Calculated properties

1. C7 Hf3 Nb2 Ti2 in #44, at 20 gigapascals: PET-MAD-S 1.6 (machine-learned potential) volume per atom 10.7 Å^3/atom
2. Co2 Li14 O9 in #147: PBE+U ΔHf -1.97 eV/atom
3. Mg1 O2 Zn1 in #160, ε_biax = +0.8% in the (0001) plane: PBE volume per atom 12.4 Å^3/atom
4. S1 Se2 Te1 Zn4 in #156, (0001) plane strained biaxially by +2.4%, remaining dimensions unchanged: r2SCAN electron effective mass 0.14 m_0
5. Mg2GeSe6S, sheet: HSE06@PBE theoretical electronic band gap 2.21 eV
6. As4 Si3 in #159: PET-MAD-S 1.6 (machine-learned potential) volume per atom 23.3 Å^3/atom
7. Ta3Zr3Sb2 in Pmm2: PBE ΔHf -0.19 eV/atom
8. GaSb in P4/mmm, on the lattice of AlSb: PBEsol (remark: without LO-TO splitting) highest phonon wavenumber at q = 0 (without LO–TO splitting) 120 cm⁻¹; vs measured: unstrained GaSb (zinc blende, F-43m): highest zone-centre phonon 225.6 cm⁻¹ (Raman scattering)
9. WMoBi2I2 in P-6m2: LDA ΔHf 0.38 eV/atom
10. Hf1 S8 Sn2 Ti1 in #12: HSE06 theoretical electronic band gap 0.95 eV
11. Nb2CAs MAX phase, (0001) plane strained biaxially by +2.4%, remaining dimensions unchanged: PBEsol density of electronic states g(E) within roughly 0.2 eV on either side of the Fermi level 0.351 states/eV per atom, strain energy Es 22.70 meV per atom, ⟨σ∥⟩ (tension positive) 10.43 GPa
12. Cu1 Ga1 I4 in #82, ε_biax = +0.75% in the (001) plane: HSEsol theoretical electronic band gap 2.79 eV
13. Bi2 Fe1 O6 Ru1 in #12: SCAN (remark: doubtful: it includes the strain energy of another functional's geometry) ΔHf -1.10 eV/atom
14. Co3 Mn1 in #12: MEAM (force field) (remark: without LO-TO splitting) highest phonon wavenumber at q = 0 (without LO–TO splitting) 261 cm⁻¹
15. Co3 Fe2 Ni3 in #26: EAM (force field) G_VRH 60.58 GPa, polycrystalline Young's modulus (Hill) 161.4 GPa, Poisson's ratio (Hill) 0.332, isotropic aggregate VP 5.285 km s⁻¹, vt (polycrystal) 2.650 km s⁻¹, θD from elastic constants 395.8 K
16. Al2 S1 Se1 in #156, ε_biax = -0.8% in the (0001) plane: PBE+D3(BJ) (remark: without LO-TO splitting) highest phonon wavenumber at q = 0 (without LO–TO splitting) 483 cm⁻¹
17. CdHgSTe in P3m1, +1% uniaxial strain along [0001]: PBEsol+D3 (remark: without LO-TO splitting) highest phonon wavenumber at q = 0 (without LO–TO splitting) 276 cm⁻¹
18. Cd1 Ge2 I6 in #164, (0001) plane strained biaxially by +3%, remaining dimensions unchanged: rev-vdW-DF2 theoretical minimum vertical band gap 1.979 eV
19. Ge4 S1 Se3 in #6, ε_biax = +3.6% in the (001) plane: LDA hole effective mass (harmonic mean over directions) 0.684 m_0
20. Al2 As1 Ca1 Ga1 in #156, under uniaxial strain of -1% in the [0001] direction: PBE mean transverse strain ε_trans 0.222 %
21. KI in Fm-3m, at 3 GPa: LDA volume per atom 34.9 Å^3/atom; vs measured: KI (Fm-3m) at ambient pressure: volume 44.09 Å³/atom (diffraction)
22. Ge1 Sb2 Se2 Te2, nanosheet: LDA minimum optical phonon frequency ω_min at the Γ point (imaginary modes negative) 37.83 cm⁻¹
23. hexaboron monoxide (B6O) in #166, under uniaxial strain of +0.8% in the [1-100] direction: r2SCAN+rVV10 theoretical minimum vertical band gap 2.078 eV
24. palladium dinitride (PdN2) in #141: PBE ΔHf 1.85 eV/atom
25. C1 Ge1 Li4 O6 in #5: PBE0 theoretical electronic band gap 7.07 eV
26. Br1 P1 Zn2 in #160, (0001) plane strained biaxially by +2%, remaining dimensions unchanged: PBE+D3(BJ) (remark: without LO-TO splitting) highest phonon wavenumber at q = 0 (without LO–TO splitting) 351 cm⁻¹
27. Cs2IBr in Fm-3m, -1.6% biaxial strain in the (001) plane: PBEsol minimum optical phonon frequency ω_min at the Γ point (imaginary modes negative) 53.92 cm⁻¹, ε∞ (isotropic average) 3.372
28. potassium metatantalate (KTaO3) in #62: LDA volume per atom 14.4 Å^3/atom; vs measured: KTaO3 (Pm-3m): volume 12.69 Å³/atom (298 K, diffraction)
29. Mo3 Nb1 S7 Se1 in #156, ε_biax = +0.5% in the (0001) plane: rev-vdW-DF2 (remark: doubtful) density of electronic states g(E) within roughly 0.4 eV on either side of the Fermi level 0.190 states/eV per atom
30. Ir1 Ru3 in #221: PET-OMat-S (machine-learned potential) ΔHf 0.03 eV/atom
31. K1 Li1 Nb2 O6 in #5, ε_biax = +0.8% in the (001) plane: rSCAN (remark: doubtful) electron effective mass 4.37 m_0
32. Ge1 Hf1 O7 Sc2 in #8: HSE03 theoretical minimum vertical band gap 6.105 eV